Simulation summary

compound; symmetry; case; measured; functional; remark; result
Au1 Ge1 Sn2 Te4; #10; -; -; r2SCAN+rVV10; -; "5d orbital population per Au atom (occupied states) 9.7; occupied Au 5d band center relative to the Fermi level -4.14 eV; 5s orbital population per Sn atom (occupied states) 1.8; occupied Sn 5s band center relative to the Fermi level -6.60 eV; 5p orbital population per Sn atom (occupied states) 2.1; 4s orbital population per Ge atom (occupied states) 1.9"
Co2 Ge3 Ho3; #63; -; -; r2SCAN; -; "main component Vzz of the EFG tensor at Co -5.86 ×10²¹ V/m²; EFG asymmetry parameter η at the Co site 0.86; magnitude of the Co quadrupole coupling constant 59.5 MHz; maximum cobalt nuclear quadrupole resonance (NQR) frequency 11.7 MHz"
Ba3 Ge4 Sn2; #12; -; -; r2SCAN; -; "dNN(Ge–Ge) 2.57 Å; NN Sn–Ge separation 2.78 Å; NN Ba–Ge separation 3.31 Å"
Al4 Au3 Ga1 La2; #115; -; -; r2SCAN; -; "ħω_p (intraband, unscreened) 4.76 eV; minimum unscreened ħω_p over polarizations 3.33 eV; lowest plasmon energy 13.02 eV; plasmonic FOM (−Re ε/Im ε) at 633 nm 0.04; opaque-surface solar absorptance α_sol 41 %; visible light transmittance of a 10 nm film 26 %"
C26H20N2; #5; -; -; r2SCAN+rVV10; -; electron band mass 5.90 m0
Cr2MnIr9; P-1; -; -; r2SCAN; -; "average volume of chromium atoms by Bader partitioning 9.3 Å3; average volume of manganese atoms by Bader partitioning 9.4 Å3; average volume of iridium atoms by Bader partitioning 15.4 Å3"
BaNd2ZnO5; I4/mcm; -; -; HSE06; 4f levels left out; theoretical minimum direct energy gap 4.73 eV
Ca6Mg3Al; P21/m; -; -; r2SCAN; -; "average volume of calcium atoms by Bader partitioning 19.1 Å3; average volume of magnesium atoms by Bader partitioning 49.8 Å3; average volume of aluminum atoms by Bader partitioning 57.2 Å3"
Co2 Fe1 Pd6; #12; -; -; r2SCAN; -; "μ_0M_s 0.85 T; Fermi-level spin polarization -58 %"
Np1 O6 Tl5; #12; -; -; HSE06; -; theoretical band-gap energy 2.10 eV
Cu1 O7 Pb1 Te2; #57; -; volume 13.47 Å³/atom (296 K, diffraction); r2SCAN; -; average volume per atom 13.6 Å³ per atom
Co1 Cr1 Cu1 O4; #91; -; -; r2SCAN+U; -; "elastic stiffness C11 356 GPa; elastic stiffness C12 172 GPa; elastic stiffness C13 148 GPa; elastic stiffness C33 202 GPa; elastic stiffness C44 88.0 GPa; elastic stiffness C66 87.5 GPa"
C4H16Cl6N2Sn; #58; Mössbauer hyperfine parameters of 119Sn; -; r2SCAN+rVV10; -; "isomeric shift of Sn referred to CaSnO3 or SnO2 0.65 mm/s; quadrupole splitting (QS) at the Sn site -0.04 mm/s; main component Vzz of the EFG tensor at Sn 0.45 ×10²¹ V/m²; EFG asymmetry parameter η at the Sn site 0.36"
orthorhombic indium molybdate; -; -; -; r2SCAN; -; "average In Bader charge 2.14 e; average Mo Bader charge 2.78 e; average O Bader charge -1.05 e"
calcium chromate; #63; -; CaCrO4 (I41/amd): bulk modulus 103.7 GPa; r2SCAN; -; "linear pressure coefficient of Eg -25.9 meV/GPa; theoretical slope of Eg versus the natural logarithm of volume 1.61 eV; theoretical dE_g^dir/d ln V 1.61 eV; inverse volume compressibility 62.3 GPa"
calcium dichromate; #4; -; -; r2SCAN; -; "average volume of calcium atoms by Bader partitioning 11.9 Å3; average volume of chromium atoms by Bader partitioning 7.4 Å3; average volume of oxygen atoms by Bader partitioning 18.4 Å3"